Computed values

Compound  Symmetry  System  Functional  Remark  Result  measured
B2 RuAl  -  uniaxial strain ∥ [111]: -4.5%  PBEsol  -  phonon-limited resistivity at 300 K 6.6 μΩ cm  unstrained RuAl (Pm-3m): resistivity = 14.3 μΩ cm (polycrystal, 300 K, van der Pauw)
Rb3HCl2  P-3m1  -  r²SCAN  -  static dielectric constant 5.7  -
scheelite-type NaBiW2O8  I-4  -  WC  -  formation energy -2.08 eV per atom  -
PtNi3Al4  Cmmm  -  HSE06  without LO-TO splitting  highest zone-center phonon 377 cm⁻¹  -
Ca2SeH2  I4/mmm  -  r²SCAN  -  static dielectric constant 14.0  -
CdBe5S5Se  P3m1  -  HSE06  -  calculated band gap 2.86 eV  -
Sc2Se3  Pnma  under biaxial strain of +4.5% in the (001) plane  SevenNet-0 (machine-learned potential)  -  volume 22.1 Å³ per atom  -
rutile CrO2  -  -  SOGGA  not the ground state  magnetic moment 0.00 μB per atom  saturation moment per atom = 0.67 μB (rutile, 0 K)
MgTaNi2  P4/mmm  -  r²SCAN  -  volume 14.8 Å³ per atom  -
vacancy-ordered double perovskite Cs2PtCl6  -  -  TPSS  -  calculated smallest direct gap 2.271 eV  optical gap = 2.16 eV (powder)
CSe  Pnma  at 1 GPa  r2SCAN+D3(BJ)  -  lattice constant a 7.732 Å; lattice constant b 6.250 Å; density 3.180 g/cm³; mean distance to the nearest neighbour 1.668 Å; shortest distance from C to its first shell of neighbours 1.668 Å; longest distance from C to its first shell of neighbours 1.668 Å  -
YAlO3  R32  -  r²SCAN  -  density 4.787 g/cm³; mean distance to the nearest neighbour 2.007 Å; lattice constant a 5.349 Å; lattice constant c 13.77 Å; mean distance from the Y site to its 6 nearest neighbours 2.268 Å  YAlO3 (perovskite, Pnma): density = 5.37 g/cm³ (single crystal)
Sr6STeSe4  C2/m  -  PET-MAD-S 1.6 (machine-learned potential)  -  bulk modulus 44 GPa  -
TaTi3C2Si2  Pmm2  -  PBEsol  without LO-TO splitting  highest zone-center phonon 702 cm⁻¹  -
KBa2BiO5  Immm  under biaxial strain of -3% in the (010) plane  MACE-MPA-0 (machine-learned potential)  -  energy relative to the unstrained cell 17.03 meV/atom; mean in-plane stress, positive in tension -4.736 GPa  -
Ru3GeSi2  P4/mmm  -  LDA  doubtful: it includes the strain energy of another functional's geometry  formation energy -0.53 eV per atom  -
Mo2SSe2Te  Pm  -1% biaxial strain in the (001) plane  LDA  -  volume 19.7 Å³ per atom  -
Ta3ZrW2C3  P3m1  -  HSE06  -  volume 13.7 Å³ per atom  -
Cd4Hg2S3TeSe2  Cm  -  PET-OMAD-S (machine-learned potential)  -  formation energy -0.41 eV per atom  -
Ti2WAl3  Cmmm  -  r²SCAN  -  formation energy -0.33 eV per atom  -
YCo3B2  P6/mmm  -  PBEsol  -  volume 10.5 Å³ per atom  volume = 11.01 Å³/atom (diffraction)
Ag2Al2S3Se  C2  -  PBEsol  -  volume 21.5 Å³ per atom  -
ordered PbS0.75Se0.75Te0.5  P3m1  -  rVV10  -  calculated band gap 0.00 eV  -
Ga4Se2TeS3  P1  -  r²SCAN  -  volume 24.8 Å³ per atom  -